We ran anisotropic Eliashberg theory in r²SCAN on orthorhombic HfTa3Si2 [Fmm2, orthorhombic] and found that its Tc (anisotropic Eliashberg, r2SCAN) is 0.6 K.
When Ba2YTaO6 (Fm-3m) is measured, the bulk modulus is 157 GPa (powder, synchrotron X-ray diffraction in a diamond anvil cell). When double perovskite barium yttrium tantalate [Fm-3m, cubic] is calculated with r2SCAN, the K0 is 151 GPa.
When monoclinic CoZr2Se4 [C2/m, monoclinic] is calculated with r2SCAN, the G is 44 GPa and the E is 109 GPa.
We ran r2SCAN on YGe2 [Cmmm] and found that its G is 32 GPa and its E is 85 GPa.
When L10 TiGa is calculated with r2SCAN, the G is 81 GPa and the E is 201 GPa.
When tetragonal PtAu3 [P4/mmm, tetragonal] is calculated with r2SCAN, the K0 is 178 GPa.
We ran r²SCAN+rVV10 on Ac2TeSe [R-3m] and found that its G is 27 GPa and its E is 71 GPa.
We ran Meep, on r²SCAN+U with the gap of HSE06 on Ni2V4O9 [Cc] and found that its wire-grid polarizer extinction ratio at 193 nm is 37.1 dB and its wire-grid polarizer transmittance at 193 nm is 28 %.
We ran anisotropic Eliashberg theory in r²SCAN on hexagonal Zr3C2S [P6_3/mmc, hexagonal] and found that its superconducting transition temperature from anisotropic Eliashberg theory in r2SCAN, including any correction for spin-orbit coupling is 0.0 K.
We ran Meep, on r²SCAN on Ta2N [P-31m] and found that its wire-grid polarizer extinction ratio at 365 nm is 35.5 dB and its wire-grid polarizer transmittance at 365 nm is 64 %.
We ran r²SCAN+rVV10 on tetragonal Cs2Ag2TiS4 [P4_2/mcm, tetragonal] and found that its net spin moment is 0.00 μ_B/atom.
We ran r²SCAN+rVV10 on MgAg3Sn [Cmcm] and found that its density is 8.34 g cm⁻³, its energy above the convex hull of competing phases is 30 meV atom⁻¹, its atomisation energy per atom is 3.02 eV per atom and its density of states at the Fermi level is 0.27 per eV per atom.
In the lab, Ta2O5 (Pmmm) shows a volume of 12.73 Å³/atom (diffraction). We ran r²SCAN+rVV10 on B-Ta2O5 [C2/c] and found that its average volume per atom is 11.8 A^3/atom.
We ran r²SCAN+rVV10 on InSiTe [R-3m] and found that its formation energy from the elements is -0.19 eV per atom.
When triclinic nickel(II) metavanadate [P-1, triclinic] is calculated with r²SCAN+DMFT at 600 K with no U on the anions, paramagnetic, at long wavelengths, the long-wavelength refractive index from DMFT is 2.41.
We ran HSE06 on monoclinic Mg2NbN3 [P2_1/c, monoclinic] and found that its formation energy from the elements is -1.09 eV per atom.